According to GGA-PBE, Cd1 Mg1 Se2 in R3m, rhombohedral (biaxial ε∥ = +0.5%, (10-10) plane) has a lattice constant c of 21.17 Å, a density of 4.300 g/cm³, a mean distance to the nearest neighbour of 2.624 Å, a shortest distance from Se to its first shell of neighbours of 2.605 Å, a longest distance from Se to its first shell of neighbours of 2.685 Å and a strain normal to the (10-10) plane of -0.495 %.
At the GGA-PBE level, SnO2 in P42/mnm (on the lattice of RuO2) shows a mean distance to the nearest neighbour of 1.950 Å and a mean distance from the Sn site to its 6 nearest neighbours of 1.983 Å.
At the SevenNet-l3i5 (machine-learned potential) level, Sr2TiPbO6 in P4/mmm (at 1.5 GPa) shows a volume of 13.8 Å³ per atom.
According to GGA-PBEsol, HfZrTi2Se8 in C222 has a formation energy of -1.04 eV per atom.
According to DFT-LDA, CsCl-type CoFe (remark: without LO-TO splitting) has a highest zone-center phonon of 237 cm⁻¹.
In the lab, Te (crystalline tellurium, P3121) at ambient pressure shows a highest zone-centre phonon of 142 cm⁻¹ (Raman scattering). According to r²SCAN+rVV10+SOC, trigonal Te in P3121, trigonal (at a pressure of 2 GPa) (remark: without LO-TO splitting) has a highest zone-center phonon of 133 cm⁻¹.
According to r2SCAN meta-GGA, SnGa in Aem2 has a density of 6.152 g/cm³, a mean distance to the nearest neighbour of 2.690 Å, a lattice constant a of 11.83 Å, a lattice constant b of 4.220 Å, a lattice constant c of 8.150 Å and a mean distance from the Sn site to its 7 nearest neighbours of 3.169 Å.
According to PET-OMat-S (machine-learned potential), Ge1 O6 Si2 in C222, orthorhombic has a volume of 14.9 Å³ per atom.
According to optB88-vdW, Mo1 Se8 W3 in Pmm2, orthorhombic (biaxial ε∥ = +3%, (010) plane) has an electron effective mass of 0.62 electron masses.
At the GGA-PBE level, Cr1 Fe1 Ni2 P2 in P-62m, hexagonal (biaxial ε∥ = +3%, (0001) plane) shows a strain normal to the (0001) plane of -2.485 %.
At the GGA-PBEsol level, NbWO4 in Cmmm (+1.6% uniaxial strain along [010], other dimensions held) shows a mean distance to the nearest neighbour of 2.006 Å, a shortest distance from Nb to its first shell of neighbours of 2.061 Å and a longest distance from Nb to its first shell of neighbours of 2.065 Å.
According to RPBE, Al1 Ca2 O6 Ta1 in I4/m, tetragonal (at a pressure of 4 GPa) (remark: doubtful) has a hole mass (harmonic mean over directions) of 1.924 m_e.
At the GGA-PBEsol level, RuCo2Pd in P4/mmm (remark: doubtful) shows a magnetic moment of 0.00 μB per atom.
At the r2SCAN meta-GGA level, Ge1 Si1 W1 in Amm2, orthorhombic (uniaxial strain ε = -1% along [010]) shows a volume of 14.1 Å³ per atom.
According to PBE+D2, kappa-carbide Fe3AlC (remark: doubtful: it includes the strain energy of another functional's geometry) has a formation energy of -0.20 eV per atom.
At the DFT-LDA level, Ba1 Bi1 Mn2 Sb1 in P3m1, trigonal shows a calculated band gap of 0.00 eV.
According to WC, infinite-layer CaFeO2 in P4/mmm, tetragonal (constrained to the CaCuO2 lattice) has a longitudinal speed of sound in a polycrystal of 6.952 km/s, a transverse speed of sound in a polycrystal of 4.155 km/s and an elastic Debye temperature of 604.4 K.
According to HSE06@PBE, C2 Hf1 Si1 in P3m1, trigonal has a calculated smallest direct gap of 1.574 eV.
At the GGA-PBE level, As1 Mn1 Sn1 in Fddd, orthorhombic shows a formation energy of 0.04 eV per atom.
At the GGA-PBEsol level, HfSi3O8 in Cmmm shows a lowest optical phonon at the zone centre (negative if imaginary) of 55.68 cm⁻¹.
At the GGA-PBE level, Au3 Cu1 in Pm-3m, cubic (biaxial ε∥ = +0.5%, (001) plane) shows a density of 16.38 g/cm³, a mean distance to the nearest neighbour of 2.857 Å, a shortest distance from Cu to its first shell of neighbours of 2.857 Å, a longest distance from Cu to its first shell of neighbours of 2.875 Å and a strain normal to the (001) plane of -0.722 %.
At the GGA-PBE level, ZrTiGe2 in Pmmn (at 6 GPa) shows a density of states within about 0.2 eV of the Fermi level of 0.373 states/eV per atom.
At the PBE+rVV10L level, B2 WMo (biaxial ε∥ = +1.5%, (001) plane) shows a volume of 16.2 Å³ per atom.
According to r2SCAN meta-GGA, C4 Hf2 Nb1 Ta1 in C2/m, monoclinic (+3% equibiaxial strain in (001), other strain components zero) has a density of states within about 0.2 eV of the Fermi level of 0.305 states/eV per atom, an energy relative to the unstrained cell of 43.80 meV/atom and a mean in-plane stress, positive in tension of 18.62 GPa.